With HSE06@PBE, we obtain for cubic boron phosphide a theoretical direct band gap of 4.349 eV. As measured, BP (F-43m) has a smallest direct gap of 4.25 eV (film, photo- and electroreflectance). With PET-MAD-S 1.6 (machine-learned potential), we obtain for Zn2MgS2Se (P3m1) (at a pressure of 1 GPa) a volume per atom of 21.3 Å³/atom. With PBE0@PBE, we obtain for a sheet of SnPt2S2Te3Se (-2.4% uniaxial strain along a shortest lattice vector) a theoretical direct band gap of 2.417 eV. Calculations on Ca3PSb (Pmm2) (ε_biax = -1.5% in the (010) plane) with r2SCAN+D3(BJ) yield a volume per atom of 33.4 Å³/atom. Calculations on ordered W0.75Mo0.25Se1.25Te0.75 (P3m1) with rev-vdW-DF2 yield a c33 of 49.39 GPa, a c44 of 17.74 GPa and a polycrystalline Poisson's ratio ν (Hill average) of 0.198. Calculations on ordered Mg2Hf0.5Ti0.5S4 (P2221) with MACE-MPA-0+D3(BJ) (machine-learned potential) yield a minimum optical phonon frequency ω_min at the Γ point (imaginary modes negative) of 42.26 cm^-1. With HSE06@PBE, we obtain for In2GaAlN4 (Pc) (+0.8% biaxial strain in the (001) plane) a theoretical direct band gap of 1.903 eV. Calculations on a sheet of V2MoO8 with DFT-LDA yield an average electron effective mass of 0.92 m_0. With mBJ, we obtain for Al3YLa2O9 (Cmmm) (ε_biax = +3% in the (001) plane) (remark: doubtful) an average electron effective mass of 2.78 m_0. Calculations on Sn2GeSiO8 (Cmm2) (-1.2% biaxial strain in the (010) plane) with SevenNet-0 (machine-learned potential) yield an energy relative to the unstrained structure of 5.210 meV atom⁻¹ and an average of the two in-plane principal stresses (tension taken as positive) of -6.717 GPa. Calculations on Ta3HfO8 (C2/m) with PET-OMat-S (machine-learned potential) yield a VRH shear modulus G of 94.47 GPa and a Hill-averaged Young's modulus of 250.1 GPa. Calculations on Ga5InAs6 (P3m1) with r²SCAN yield a hole effective mass (harmonic mean over directions) of 0.127 m_0, a VRH shear modulus G of 42.81 GPa, a Hill-averaged Young's modulus of 106.4 GPa, a c11 of 132.3 GPa and a c12 of 40.65 GPa. Calculations on rock salt vanadium monocarbide with rSCAN yield a density of states N(E) averaged over approximately E_F ± 0.2 eV of 0.542 states/eV per atom and an average electron speed at the Fermi level of 4.867 10⁵ m/s. With GGA-PBEsol, we obtain for a 2D sheet of ordered W0.5Mo0.5Se0.5STe0.5 (uniaxial strain ε_xx = +0.8%, x ∥ shortest lattice vector) a lattice parameter along the a axis of 3.290 Å, a unit cell dimension b of 5.623 Å, an avg. NN distance r_NN of 2.468 Å, a vertical distance between the top and bottom atoms of 3.430 Å, a minimum first-shell coordination distance d_min of S of 2.392 Å and a maximum first-shell S–neighbour separation r_max of 2.418 Å. Calculations on YGa4InN6 (P3m1) with rev-vdW-DF2 yield an average electron effective mass of 0.14 m_0. With GGA-PBE, we obtain for WSnO5 (I4mm) (at a pressure of 3 GPa) a volumetric change of -2.780 %.